First-principles data

orthorhombic potassium hexafluoroiodate (KIF6) (Pmn2_1) was studied in DFT-r2SCAN, where its theoretical band gap equals 4.97 eV.
orthorhombic CsNaNiP2 (Cmcm) was studied in DFT-HSE06, where its theoretical band gap equals 1.80 eV.
tetragonal CsH4In (I-42m) was studied in DFT-r2SCAN, where its theoretical band gap equals 5.14 eV.
Within DFT-HSE06, monoclinic Br3N2Y3 (C2/m) is found to have a theoretical band gap of 3.04 eV.
Within vdW-DF-cx, monoclinic InLiP2Se6 (C2) is found to have a theoretical band gap of 1.05 eV.
rhombohedral AgBr2 (R-3m) was studied in HSEsol, where its theoretical band gap equals 2.08 eV.
tetragonal BLiMgN2 (I-4m2) was studied in r2SCANh, where its theoretical band gap equals 3.66 eV.
Within DFT-r2SCAN, Ti2Nb7Cu (R-3m) is found to have a theoretical band gap of 0.00 eV.
Within DFT-r2SCAN, monoclinic AlIn3Te6 (Cm) is found to have a theoretical band gap of 0.79 eV.
Within DD-RSH-CAM with spin-orbit coupling, wurtzite cadmium(II) sulfide (P6_3mc) is found to have a theoretical band gap of 2.84 eV. Measurements on it find a band gap of 2.4 eV (295 K).
Within DFT-r2SCAN, YCoGa (Pnma) (no spin) is found to have a theoretical band gap of 0.00 eV.
orthorhombic LiNOSi (Pmn2_1) was studied in DFT-HSE06, where its theoretical band gap equals 6.88 eV.
Within DD-r2SCANH with spin-orbit coupling, cubic thallium hexachlorostannate (Tl2SnCl6) (Fm-3m) is found to have a theoretical band gap of 4.56 eV.
β-Mn2V2O7 (C2/m) was studied in r2SCAN+U, where its theoretical band gap equals 1.29 eV. As measured, it has a band gap of 1.75 eV (beta, monoclinic thortveitite-like, powder, UV-vis diffuse reflectance).
orthorhombic Cu2I3Tl (Cmcm) was studied in DFT-HSE06, where its theoretical band gap equals 2.88 eV.
α-KHF2 (I4/mcm) was studied in DFT-r2SCAN, where its theoretical band gap equals 7.99 eV.
Within DFT-HSE06, orthorhombic AuKTe (Cmme) is found to have a theoretical band gap of 2.32 eV.
tetragonal silver tetraiodozincate (Ag2ZnI4) (I-4) was studied in r2SCAN+rVV10, where its theoretical band gap equals 2.49 eV.
LaTi(BO3)2 (R-3) was studied in DFT-r2SCAN, where its theoretical band gap equals 0.89 eV.
iodide of Millon's base (Hg2IN) was studied in DFT-HSE06, where its theoretical band gap equals 1.52 eV.
Within DFT-HSE06, orthorhombic BeK2S2 (Ibam) is found to have a theoretical band gap of 4.31 eV.
Within DFT-HSE06, orthorhombic GeLi2Mg2O5 (Cmc2_1) is found to have a theoretical band gap of 4.24 eV.
Within DFT-HSE06, RuRhGaGe2 (P-4c2) is found to have a theoretical band gap of 0.09 eV.
tetragonal Be2MoN4Zn (I-4) was studied in DD-r2SCANH with spin-orbit coupling, where its theoretical band gap equals 3.46 eV.